With MACE-MPA-0 (machine-learned potential), we obtain for Mg2ZnO3 [C2/m] (C2/m order with 44% unlike pairs) a relative energy vs. the C2/m ordering with 50% heteroatomic pairs of 3.042 meV/atom. Calculations on alpha-quartz SiO<sub>2</sub> [P3<sub>2</sub>21] (under biaxial strain of -2.4% in the (0001) plane) with PET-OMAD-S+D3(BJ) (machine-learned potential) yield an E<sub>strained</sub> − E<sub>unstrained</sub> of 3.809 meV/atom and an average in-plane stress (σ<sub>xx</sub> + σ<sub>yy</sub>)/2 (tensile > 0) of -2.176 GPa. With PBE, we obtain for In2GaAlAs4 [Fmm2] a ρ of 4.918 g/cm³, a mean NN distance of 2.532 Å, a cell length a of 8.427 Å, a cell length b of 16.87 Å, a cell parameter along the c axis of 11.89 Å and a mean As-site bond distance (CN = 4) of 2.582 Å. Calculations on ordered Hf<sub>0.25</sub>Zr<sub>0.25</sub>Ti<sub>0.5</sub>GeSi [C222] (+0.75% strain applied along the [010] axis) with r2SCAN yield a calculated VBM–CBM gap of 0.00 eV. Calculations on HgTlPt<sub>2</sub>Mg<sub>2</sub>Si<sub>2</sub> [P3m1] (under biaxial strain of +1.6% in the (0001) plane) with PBE yield an electronic density of states near the Fermi level (within about 0.4 eV) of 0.316 states/eV per atom, an E<sub>strained</sub> − E<sub>unstrained</sub> of 4.194 meV/atom and an average in-plane stress (σ<sub>xx</sub> + σ<sub>yy</sub>)/2 (tensile > 0) of 2.299 GPa. With LDA, we obtain for AlBN<sub>2</sub> [P-62m] (at 2 gigapascals) an atomic volume of 10.1 Å^3/atom. Calculations on Co<sub>4</sub>Mn<sub>3</sub>Lu<sub>2</sub> [R-3m] with PBE yield a cell length a of 4.890 Å and a cell parameter along the c axis of 36.41 Å. With LDA, we obtain for Fe2Co3Ag3 [P4mm] (+0.75% uniaxial strain along [001]) (remark: doubtful) a spin polarisation in the vicinity of the Fermi level of -56.03 %. With LAK, we obtain for LaAl2ScO6 [P3m1] (remark: doubtful: it includes the strain energy of another functional's geometry) an E<sub>form</sub> of -3.01 eV/atom. Calculations on In2GaAs2P5 [R3m] with PET-OMat-S (machine-learned potential) (remark: without LO-TO splitting) yield a top zone-centre optical mode of 356 cm⁻¹. With CHGNet 0.3.0 (machine-learned potential), we obtain for RhCo [R-3m] (-1% uniaxial strain along [11-20]) an E<sub>strained</sub> − E<sub>unstrained</sub> of 0.627 meV/atom and a σ (uniaxial, tension positive) of -1.562 GPa. Calculations on ordered PbZr<sub>0.5</sub>Hf<sub>0.5</sub>O<sub>3</sub> [P4/mmm] with PBE (remark: doubtful) yield an electron effective mass m* of 0.26 m_e. Measurements on Na2ZnGe (Cmcm) find a volume of 23.45 Å³/atom (167 K, diffraction). With PBE, we obtain for Na2ZnGe [Cmcm] an atomic volume of 23.7 Å^3/atom. Experiment gives Cs2TiCl6 (Fm-3m) an optical gap of 2.54 eV (film, optical absorption onset). With GW (G₀W₀@PBE), we obtain for Cs2TiCl6 [Fm-3m] (at 6 GPa) a calculated VBM–CBM gap of 4.49 eV. In the lab, ZnTe (zinc blende, F-43m) shows a highest zone-centre phonon of 177 cm⁻¹ (single crystal, 300 K, off-resonance Raman). With PBE+D3, we obtain for wurtzite ZnTe [P6<sub>3</sub>mc] (remark: without LO-TO splitting) a top zone-centre optical mode of 181 cm⁻¹. With PET-OMAD-S (machine-learned potential), we obtain for Mo<sub>3</sub>Ti<sub>3</sub>C<sub>2</sub>P<sub>4</sub> [P-3m1] an atomic volume of 13.0 Å^3/atom. Calculations on ScCu2 [I4/mmm] (-1.6% biaxial strain in the (001) plane) with PET-MAD-S 1.6 (machine-learned potential) yield an E<sub>strained</sub> − E<sub>unstrained</sub> of 3.353 meV/atom and an average in-plane stress (σ<sub>xx</sub> + σ<sub>yy</sub>)/2 (tensile > 0) of -2.265 GPa. Calculations on a nanosheet of ordered SnGePI<sub>0.5</sub>Br<sub>0.5</sub> (-1.5% in-plane biaxial strain) with PBEsol yield a hole effective mass (harmonic mean over directions) of 0.328 m_e, an E<sub>strained</sub> − E<sub>unstrained</sub> of 2.784 meV/atom and an average in-plane stress σ<sub>2D</sub> (+ tensile, − compressive) of -1.272 N/m. Calculations on monoclinic HfO<sub>2</sub> [P2<sub>1</sub>/c] (at 7.5 gigapascals) with PBEsol yield an electron effective mass m* of 1.28 m_e. With MACE-MPA-0 (machine-learned potential), we obtain for AuAg2 [Fm-3m] a c<sub>11</sub> of 55.61 GPa, a c<sub>12</sub> of 61.76 GPa and a c<sub>44</sub> of -2.99 GPa. With LDA+U, we obtain for BiCrSrBaS<sub>6</sub> [F-43m] an electronic density of states near the Fermi level (within about 0.2 eV) of 0.827 states/eV per atom, a spin polarisation in the vicinity of the Fermi level of 1.96 % and a maximum site-projected spin moment of 2.969 μB. With PBE, we obtain for PbSi<sub>5</sub>N<sub>8</sub> [Pm] a mean Pb-site bond distance (CN = 4) of 2.096 Å. Calculations on MoTiS<sub>4</sub> [P-6m2] with GFN1-xTB (tight binding) (remark: doubtful: it relaxed to a cell whose proportions differ from the given one's by over 8%) yield an incompressibility of 54 GPa. Calculations on PtNiAl3 [P3m1] with PET-OMat-S (machine-learned potential) yield an E<sub>form</sub> of -0.79 eV/atom.